First-principles data

| formula | space group | case | experiment | theory | remark | result |
|---|---|---|---|---|---|---|
| Ag4Bi4Se7S | R3m | neutral silver interstitial (Ag_i), supercell size: 32 atoms, reference: pure elements | - | PET-MAD-S 1.6 (machine-learned potential) | - | E_f 0.84 eV |
| Al3V3N8 | Pm | neutral N vacancy (site 8 of 8), 28-atom cell, from the pure elements | - | PBEsol | doubtful | E_f 3.22 eV |
| 6H-cadmium diiodide | P-3m1 | sheet, 1 layer thick | CdI2 (P63mc): smallest direct gap 3.8 eV (at an unstated temperature, by optical reflectivity, on a single crystal) | LDA | - | calculated minimum vertical band gap 2.557 eV |
| rhombohedral Bi2Se3 | R-3m | sheet, 1 layer | - | SevenNet-l3i5+D3(BJ) (machine-learned potential) | - | cleaving energy 0.39 J m⁻² |
| MoTe2 | - | sheet | - | PBEsol | - | ionization potential 4.95 eV |
| ordered GaTe0.5Se0.5 | P6_3mc | sheet, layer count 3 | - | LDA | - | directional harmonic mean hole mass ⟨1/mh*⟩⁻¹ 1.448 mₑ |
| B1 lead monosulfide | - | (110) facet, 4.2 Å thick film | PbS (Fm-3m): ionisation energy 5 eV (photoemission threshold) | r2SCAN | - | ionization potential 5.04 eV |
| HfSiO4 (hafnium(IV) silicate) | I4_1/amd | (110) facet, 9.4 Å thick film | - | SevenNet-l3i5 (machine-learned potential) | - | E_surf 1.21 J m⁻² |
| Zn5SSe3Te | Imm2 | - | - | PBEsol | - | a-axis lattice constant 4.014 Å; cell parameter along the b axis 4.015 Å; c-axis length 28.19 Å; ρ 5.289 g/cc; ⟨dNN⟩ 2.432 Å; min. internuclear distance 2.361 Å |
| ScB2N3 | C2/m | (110) facet, 7.6 Å thick film | - | LDA | doubtful: it includes the strain energy of another functional's geometry | E_surf 2.09 J m⁻² |
| osbornite (titanium(III) nitride) | - | (001) facet, 6.4 Å thick film | - | PW91 | - | density of states N(E) averaged over approximately EF ± 0.2 eV 0.417 states/eV per atom |
| MnPS3 (manganese thiophosphate) | - | sheet | - | HSE03 | - | ionization potential 6.22 eV |
| gamma-phosphorus(V) nitride | - | - | - | HSE06 | - | calculated minimum vertical band gap 4.855 eV |
| HgZn2Se3 (mercury zinc selenide) | Imm2 | (100) facet, 8.2 Å thick film | - | PBE+D3(BJ) | doubtful: it includes the strain energy of another functional's geometry | E_surf 0.44 J m⁻² |
| chalcopyrite magnesium silicon nitride | I-42d | (110) facet, 4.9 Å thick film | bulk MgSiN2 (Pna21): band gap 5.6 eV (X-ray emission and absorption) | HSE06@PBE | - | calculated energy band gap 3.20 eV |
| In2SeS | R3m | - | - | PBE+D3(BJ) | without LO-TO splitting | highest phonon wavenumber at q = 0 (without LO–TO splitting) 264 1/cm |